According to PET-OMat-S (machine-learned potential), Nb4Cu [Fmmm, no. 69] has a volume per atom of 17 Å3/atom.
At the r2SCAN meta-GGA level, rhombohedral Ba2BiTaO6 (biaxial ε_∥ = +1%, (10-10) plane) (remark: doubtful: the cells may differ in a second way, such as a distortion that only some of them made, so their differences needn't come from the stated change) shows a calculated bandgap of 2.8 eV. Measurements on Ba2BiTaO6 (R-3) find a band gap of 3.2 eV (film, 40 nm, optical absorption).
According to DFT (PBEsol), CaPtN [P4/mmm] has an electronic DOS in a window of about ±0.2 eV centered on the Fermi energy of 0.336 states/eV per atom, a mean carrier speed at the Fermi energy of 7.580 10⁵ m/s, a Hill-averaged shear modulus G_H of 58.81 GPa, a Young's modulus (Voigt–Reuss–Hill average) of 150.8 GPa, a single-crystal elastic constant C11 of 131.6 GPa and a single-crystal elastic constant C12 of 55.86 GPa.
At the HSE12 level, Mg3Zn2O5 [I4/mmm, no. 139] shows a calculated bandgap of 4.5 eV.
According to r2SCAN meta-GGA, InGa5AlAs7 [R3m, no. 160] has an enthalpy of formation of -0.5 eV atom⁻¹.
At the HSE03 level, InSiTe3 [P-31m] (+0.8% biaxial strain in the (0001) plane) shows a calculated minimum direct band gap of 1.162 eV.
According to PET-OMat-S (machine-learned potential), SrPdIn [C2/m, no. 12] has a compression modulus of 41 GPa.
According to DFT-LDA, Cu2NiCo [P4/mmm] has a volume per atom of 10 Å3/atom.
According to MS1, wurtzite gallium arsenide [P63mc, no. 186] (biaxial ε_∥ = -0.5%, (11-20) plane) has a total energy per atom referenced to zero strain of 0.518 meV/atom and a direction-averaged in-plane stress σ_ip (positive for tension) of -0.807 GPa.
According to DFT (PBEsol), Be4SO3 [Cm, no. 8] has an enthalpy of formation of -2.1 eV atom⁻¹.
According to HISS, Ba4Au2AsP [P2/m] (remark: doubtful) has an average electron effective mass of 0.33 m₀.
According to PET-MAD-S 1.6 (machine-learned potential), CuSn4 [Ccce, no. 68] (+1% axial strain in the [010] direction) (remark: doubtful) has a volume per atom of 25 Å3/atom.
At the HSE06 hybrid DFT level, TaMoC2 [P-6] (on the lattice of TaNbC2) shows an electronic DOS in a window of about ±0.4 eV centered on the Fermi energy of 0.289 states/eV per atom.
According to DFT-LDA, gallium(III) selenide (Ga2Se3) [Cm, no. 8] has an enthalpy of formation of -0.5 eV atom⁻¹. When Ga2Se3 (phase not stated) is measured, the formation enthalpy is -406 kJ/mol.
At the r2SCAN meta-GGA level, Cu6Zn2N [Fm-3m] shows a volumetric mass density of 8.325 g/cc, an average nearest-neighbor distance ⟨d_NN⟩ of 2.105 Å, an a-axis length of 7.487 Å and an average distance from the Cu site to the atoms in its nearest-neighbour shell of 1.950 Å.
According to SevenNet-l3i5 (machine-learned potential), TiHfB2 [Amm2, no. 38] has a lowest Γ-point phonon frequency excluding acoustic modes (imaginary reported as negative) of 186.7 cm^-1.
According to DFT (PBEsol), Si2GeSn [Pmm2, no. 25] has a lowest Γ-point phonon frequency excluding acoustic modes (imaginary reported as negative) of 36.05 cm^-1.
At the DFT (PBEsol) level, SrPbSe2 [P4/mmm, no. 123] shows a compression modulus of 50 GPa.
According to HSE06 hybrid DFT, HfZr3W4N4 [I4mm] has an enthalpy of formation of -1.2 eV atom⁻¹.
At the MACE-MPA-0 (machine-learned potential) level, WTa2 [P-1] shows a volume per atom of 17 Å3/atom.
According to DFT (PBEsol), WFe2Ni [P4/mmm] (at 5 GPa) (remark: doubtful: two programs disagree under PBEsol) has an electronic DOS in a window of about ±0.2 eV centered on the Fermi energy of 0.881 states/eV per atom.
At the DFT (PBEsol) level, BaMnGe [P4/nmm, no. 129] (1 GPa) shows a volume per atom of 26 Å3/atom. When BaMnGe (P4/nmm) at ambient pressure is measured, the volume is 26.93 Å³/atom (diffraction).
At the DSH level, NaLiAg2HfS4 [P-42m, no. 111] (ε_biax = +2% in the (001) plane, all other strains zero) shows a calculated bandgap of 3.8 eV.
According to DFT-LDA, K4SiGeAs4 [I222, no. 23] has an enthalpy of formation of -0.4 eV atom⁻¹.